First-principles data

With r²SCAN+rVV10, we obtain for H$_6$O$_2$ICl [No. 160] (-2% (0001) biaxial strain) a cell volume per atom of 13.2 Å3/atom.

With HSEsol, we obtain for Al2NP [P3m1] (+0.8% biaxial strain in the (11-20) plane) a cell volume per atom of 14.9 Å3/atom.

With r2SCAN meta-GGA, we obtain for magnesium telluride (MgTe) [No. 216] a cell volume per atom of 33.8 Å3/atom. In the lab, MgTe (P63mc) shows a volume of 32.42 Å³/atom (diffraction).

With rev-vdW-DF2, we obtain for Rh$_3$CuTi$_4$ [No. 123] a cell volume per atom of 14.6 Å3/atom.

Calculations on MnNi5 [P2/m] with DFT (PBEsol) yield a cell volume per atom of 10.6 Å3/atom.

Calculations on PdPt$_3$Se$_4$ [No. 12] with DFT (PBEsol) yield a cell volume per atom of 18.5 Å3/atom.

With r²SCAN+rVV10, we obtain for TlNiF$_6$ [No. 148] a cell volume per atom of 12.4 Å3/atom.

With HSE06 hybrid DFT, we obtain for alumina (Al$_2$O$_3$) [No. 160] (+2.4% (10-10) biaxial strain) a cell volume per atom of 9.3 Å3/atom. In experiments on unstrained Al2O3 (R-3c), the volume is 8.47 Å³/atom (diffraction).

Calculations on CsNa2Bi [R-3m] with DFT (PBEsol) yield a cell volume per atom of 39.1 Å3/atom.

With SOGGA11-X, we obtain for YTlGeBr$_6$ [No. 149] a cell volume per atom of 36.6 Å3/atom.

With PET-OMat-S+D3(BJ) (machine-learned potential), we obtain for rubidium hydrosulfide (RbHS) [No. 63] (at 3 GPa) a cell volume per atom of 20.7 Å3/atom.

Calculations on HfO2 [Pbca] with r2SCAN meta-GGA yield a cell volume per atom of 13.0 Å3/atom. Experimentally, it has a volume of 11.04 Å³/atom (diffraction).

With HSE06 hybrid DFT, we obtain for SnTiF6 [Fm-3m] a cell volume per atom of 19.5 Å3/atom.

Calculations on ordered SrZn$_{0.5}$Cd$_{1.5}$GaSi [No. 5] with PET-OMat-S (machine-learned potential) yield a cell volume per atom of 22.6 Å3/atom.

Calculations on BaIn$_2$O$_4$ [No. 227] (at 4.5 GPa) with DFT (PBEsol) yield a cell volume per atom of 15.4 Å3/atom. When BaIn2O4 (P21/c) at ambient pressure is measured, the volume is 14.68 Å³/atom (diffraction).

Calculations on CrGa [No. 198] with PET-OMat-S (machine-learned potential) (remark: not the ground state) yield a cell volume per atom of 14.3 Å3/atom. Experiment gives CrGa (R-3m) a volume of 13.78 Å³/atom (diffraction).

With PET-OMat-S (machine-learned potential), we obtain for Sr$_2$Rh$_3$Mg [No. 166] a cell volume per atom of 20.6 Å3/atom.

With MS0, we obtain for Ir2PdIn3 [P4/mmm] a cell volume per atom of 16.7 Å3/atom.

With SG4, we obtain for Ta$_2$VSi$_2$Ge [No. 65] a cell volume per atom of 14.9 Å3/atom.

With PET-OMat-S (machine-learned potential), we obtain for KRhS$_2$ [No. 164] a cell volume per atom of 20.6 Å3/atom.

Calculations on Nb3Ru4Cu [I4/mmm] with HSE06 hybrid DFT yield a cell volume per atom of 14.9 Å3/atom.

With r2SCAN meta-GGA, we obtain for V6Mo [R-3] (+1.5% biaxial strain in the (0001) plane) a cell volume per atom of 13.7 Å3/atom.

Calculations on Pt2Mo-type VNi$_2$ with r2SCAN meta-GGA yield a cell volume per atom of 11.1 Å3/atom. In the lab, it shows a volume of 11.57 Å³/atom (diffraction).

With MACE-MPA-0 (machine-learned potential), we obtain for Ta$_2$Ti$_2$CN$_3$ [No. 6] a cell volume per atom of 10.6 Å3/atom.

With MACE-MPA-0 (machine-learned potential), we obtain for TaMoZnPt [No. 47] a cell volume per atom of 15.5 Å3/atom.

Calculations on ScIn$_2$S$_4$ [No. 74] with r²SCAN+SOC yield a cell volume per atom of 23.3 Å3/atom.

Calculations on LaAgSeTe [R-3m] with SevenNet-l3i5 (machine-learned potential) yield a cell volume per atom of 29.9 Å3/atom.

With r2SCAN meta-GGA, we obtain for Mn$_2$CoPt$_9$ [No. 164] (remark: not the ground state) a cell volume per atom of 14.8 Å3/atom.

Calculations on CuIn$_2$PSe$_2$ [No. 119] (at 8 GPa) with revTPSS yield a cell volume per atom of 22.6 Å3/atom.

With HSE06+D3(BJ), we obtain for BiSbSeTe2 [P2/m] a cell volume per atom of 29.6 Å3/atom.

With MACE-MPA-0 (machine-learned potential), we obtain for IrIn$_6$ [No. 123] (at 4 GPa) a cell volume per atom of 23.1 Å3/atom.

Calculations on NaLiS [No. 129] with PET-OMAD-S (machine-learned potential) yield a cell volume per atom of 17.2 Å3/atom.